Calculations on Sr2ScAlO6 in Fm-3m with PET-OMAD-S (machine-learned potential) yield a polycrystalline longitudinal sound velocity of 6.956 km s⁻¹, an aggregate shear-wave velocity VS of 3.623 km s⁻¹ and an elastic-constant Debye temperature TD of 526.0 K. Calculations on LiYAuGa in F-43m with MACE-MPA-0 (machine-learned potential) yield a polycrystalline longitudinal sound velocity of 3.810 km s⁻¹, an aggregate shear-wave velocity VS of 1.777 km s⁻¹ and an elastic-constant Debye temperature TD of 224.4 K. With PBEsol, we obtain for Sc6LiCd2Ga3 in Immm a polycrystalline longitudinal sound velocity of 5.108 km s⁻¹, an aggregate shear-wave velocity VS of 2.907 km s⁻¹ and an elastic-constant Debye temperature TD of 358.7 K. Calculations on Ac2AlInTe4 in Pm with PBEsol yield a polycrystalline longitudinal sound velocity of 3.408 km s⁻¹, an aggregate shear-wave velocity VS of 1.944 km s⁻¹ and an elastic-constant Debye temperature TD of 203.9 K. Calculations on L12 Cu3Ag with EAM (force field) yield a polycrystalline longitudinal sound velocity of 3.827 km s⁻¹, an aggregate shear-wave velocity VS of 1.481 km s⁻¹ and an elastic-constant Debye temperature TD of 209.7 K. Calculations on Rb2PdH6 in Fm-3m with PET-OMat-S+D3(BJ) (machine-learned potential) yield a polycrystalline longitudinal sound velocity of 2.854 km s⁻¹, an aggregate shear-wave velocity VS of 1.505 km s⁻¹ and an elastic-constant Debye temperature TD of 196.6 K. Calculations on Ag7Al in Fm-3m with GFN1-xTB (tight binding) yield a polycrystalline longitudinal sound velocity of 3.867 km s⁻¹, an aggregate shear-wave velocity VS of 1.509 km s⁻¹ and an elastic-constant Debye temperature TD of 192.7 K. Calculations on Ta3NbW2Zn2 in I4mm with HSE06 yield a polycrystalline longitudinal sound velocity of 4.852 km s⁻¹, an aggregate shear-wave velocity VS of 2.662 km s⁻¹ and an elastic-constant Debye temperature TD of 347.3 K. Calculations on HfZr3Ni2Ga6 in R3m with PBEsol yield a polycrystalline longitudinal sound velocity of 5.333 km s⁻¹, an aggregate shear-wave velocity VS of 3.019 km s⁻¹ and an elastic-constant Debye temperature TD of 399.1 K. Calculations on L12 titanium trialuminide in Pm-3m with r²SCAN yield a polycrystalline longitudinal sound velocity of 8.017 km s⁻¹, an aggregate shear-wave velocity VS of 4.786 km s⁻¹ and an elastic-constant Debye temperature TD of 633.2 K. When TiAl3 (I4/mmm) is measured, the Debye temperature is 681 K (single crystal, 295 K, from elastic constants, ultrasonic velocities). Calculations on MgRuNiAl in F-43m with PET-OMat-S (machine-learned potential) yield a polycrystalline longitudinal sound velocity of 6.245 km s⁻¹, an aggregate shear-wave velocity VS of 3.525 km s⁻¹ and an elastic-constant Debye temperature TD of 490.0 K. With SevenNet-0 (machine-learned potential), we obtain for TiV2Cu in F-43m a polycrystalline longitudinal sound velocity of 5.349 km s⁻¹, an aggregate shear-wave velocity VS of 2.116 km s⁻¹ and an elastic-constant Debye temperature TD of 297.4 K. With PET-OMAD-S (machine-learned potential), we obtain for IrPdSi in F-43m a polycrystalline longitudinal sound velocity of 5.144 km s⁻¹, an aggregate shear-wave velocity VS of 2.544 km s⁻¹ and an elastic-constant Debye temperature TD of 347.4 K. With PBEsol, we obtain for K2SCl4IBr in I4 a polycrystalline longitudinal sound velocity of 2.561 km s⁻¹, an aggregate shear-wave velocity VS of 1.303 km s⁻¹ and an elastic-constant Debye temperature TD of 142.6 K. With PET-OMAD-S (machine-learned potential), we obtain for Ca2PtPd in Fm-3m a polycrystalline longitudinal sound velocity of 3.453 km s⁻¹, an aggregate shear-wave velocity VS of 1.543 km s⁻¹ and an elastic-constant Debye temperature TD of 189.6 K. Calculations on Be5Cu in F-43m with MACE-MPA-0 (machine-learned potential) yield a polycrystalline longitudinal sound velocity of 9.537 km s⁻¹, an aggregate shear-wave velocity VS of 6.030 km s⁻¹ and an elastic-constant Debye temperature TD of 974.6 K. With SevenNet-l3i5 (machine-learned potential), we obtain for RuRhP in F-43m a polycrystalline longitudinal sound velocity of 6.072 km s⁻¹, an aggregate shear-wave velocity VS of 2.499 km s⁻¹ and an elastic-constant Debye temperature TD of 344.3 K. Calculations on Sr2Al4Te5Se3 in P1 with r²SCAN yield a polycrystalline longitudinal sound velocity of 3.351 km s⁻¹, an aggregate shear-wave velocity VS of 1.919 km s⁻¹ and an elastic-constant Debye temperature TD of 201.2 K. Calculations on SrCa3Sb8 in Cm with r²SCAN yield a polycrystalline longitudinal sound velocity of 3.421 km s⁻¹, an aggregate shear-wave velocity VS of 1.965 km s⁻¹ and an elastic-constant Debye temperature TD of 208.5 K. With PET-OMAD-S (machine-learned potential), we obtain for Cu3Pt in Pm-3m a polycrystalline longitudinal sound velocity of 4.510 km s⁻¹, an aggregate shear-wave velocity VS of 2.144 km s⁻¹ and an elastic-constant Debye temperature TD of 310.9 K. Calculations on Pd4ZnCuAl2 in Cmmm with PBEsol yield a polycrystalline longitudinal sound velocity of 5.306 km s⁻¹, an aggregate shear-wave velocity VS of 2.607 km s⁻¹ and an elastic-constant Debye temperature TD of 364.9 K. Calculations on Ti6Ga2O in Fm-3m with LDA yield a polycrystalline longitudinal sound velocity of 6.381 km s⁻¹, an aggregate shear-wave velocity VS of 3.163 km s⁻¹ and an elastic-constant Debye temperature TD of 438.6 K. With PBEsol, we obtain for FeRu3Cu2Al6 in I4mm a polycrystalline longitudinal sound velocity of 6.681 km s⁻¹, an aggregate shear-wave velocity VS of 3.797 km s⁻¹ and an elastic-constant Debye temperature TD of 536.5 K. Calculations on MgHg3Se4 in P-43m with PBEsol yield a polycrystalline longitudinal sound velocity of 3.150 km s⁻¹, an aggregate shear-wave velocity VS of 1.423 km s⁻¹ and an elastic-constant Debye temperature TD of 156.8 K.